First-principles data

Within GFN1-xTB (tight binding), SnSi7 (space group P-43m) (on the lattice of Si7Ge) is found to have a longitudinal speed of sound in a polycrystal of 7.170 km/s, a transverse speed of sound in a polycrystal of 3.608 km/s and an elastic Debye temperature of 428.1 K.

Within MACE-MPA-0 (machine-learned potential), B2 AlCo (space group Pm-3m) is found to have a longitudinal speed of sound in a polycrystal of 7.475 km/s, a transverse speed of sound in a polycrystal of 4.339 km/s and an elastic Debye temperature of 633.7 K. Experimentally, it has a Debye temperature of 630 K (calorimetric, adiabatic low-temperature calorimetry).

Within PET-OMat-S (machine-learned potential), CuFeSr2O6 (space group Fm-3m) is found to have a longitudinal speed of sound in a polycrystal of 6.170 km/s, a transverse speed of sound in a polycrystal of 3.478 km/s and an elastic Debye temperature of 505.4 K.

Within PET-OMat-S+D3(BJ) (machine-learned potential), PtZrSi (space group F-43m) (in the TiPtSi lattice) is found to have a longitudinal speed of sound in a polycrystal of 5.947 km/s, a transverse speed of sound in a polycrystal of 2.813 km/s and an elastic Debye temperature of 370.0 K.

rock-salt germanium monoselenide (space group Fm-3m) was studied in PBE, where its longitudinal speed of sound in a polycrystal equals 4.574 km/s, its transverse speed of sound in a polycrystal equals 2.799 km/s and its elastic Debye temperature equals 324.0 K.

SnSi5C6 (space group C2) was studied in GFN1-xTB (tight binding), where its longitudinal speed of sound in a polycrystal equals 9.503 km/s, its transverse speed of sound in a polycrystal equals 5.564 km/s and its elastic Debye temperature equals 812.9 K.

Within MACE-MPA-0 (machine-learned potential), zinc-blende cadmium(II) telluride (space group F-43m) (in the HgTe lattice) is found to have a longitudinal speed of sound in a polycrystal of 2.992 km/s, a transverse speed of sound in a polycrystal of 1.494 km/s and an elastic Debye temperature of 149.7 K. In the lab, unstrained CdTe (sphalerite, F-43m) shows a Debye temperature of 163 K (0 K). In the lab, unstrained CdTe (zincblende, F-43m) shows a longitudinal speed of sound of 3.35 km/s and a transverse speed of sound of 1.7 km/s (300 K).

barium lithium hydride (space group Pm-3m) was studied in SevenNet-0+D3(BJ) (machine-learned potential), where its longitudinal speed of sound in a polycrystal equals 4.658 km/s, its transverse speed of sound in a polycrystal equals 2.819 km/s and its elastic Debye temperature equals 401.9 K.

Within CHGNet 0.3.0 (machine-learned potential), B2 NiAl (space group Pm-3m) (in the AlCu lattice) is found to have a longitudinal speed of sound in a polycrystal of 4.921 km/s, a transverse speed of sound in a polycrystal of 2.215 km/s and an elastic Debye temperature of 313.6 K.

fcc metallic rhodium was studied in GFN1-xTB (tight binding), where its longitudinal speed of sound in a polycrystal equals 5.068 km/s, its transverse speed of sound in a polycrystal equals 2.683 km/s and its elastic Debye temperature equals 368.4 K. As measured, it has a longitudinal speed of sound of 6190 m/s, or 6.19 km/s, a transverse speed of sound of 3470 m/s and a Debye temperature of 480 K (0 K).

Within CHGNet 0.3.0 (machine-learned potential), platinum (space group Fm-3m) is found to have a longitudinal speed of sound in a polycrystal of 3.640 km/s, a transverse speed of sound in a polycrystal of 1.153 km/s and an elastic Debye temperature of 156.0 K. Measurements on it find a longitudinal speed of sound of 3.96 km/s (298 K), a transverse speed of sound of 1730 m/s (293 K) and a Debye temperature of 240 K (fcc).

lead(II) selenide (space group Fm-3m) (in the SnSe lattice) was studied in CHGNet 0.3.0 (machine-learned potential), where its longitudinal speed of sound in a polycrystal equals 2.789 km/s, its transverse speed of sound in a polycrystal equals 0.735 km/s and its elastic Debye temperature equals 82.40 K. Experimentally, unstrained PbSe (Fm-3m) has a longitudinal speed of sound of 3200 m/s (300 K, ultrasonic pulse-echo). Experimentally, unstrained PbSe (NaCl type, Fm-3m) has a transverse speed of sound of 1760 m/s. Experimentally, unstrained PbSe (rock salt, Fm-3m) has a Debye temperature of 153 K (ceramic, calorimetric, low-temperature heat capacity).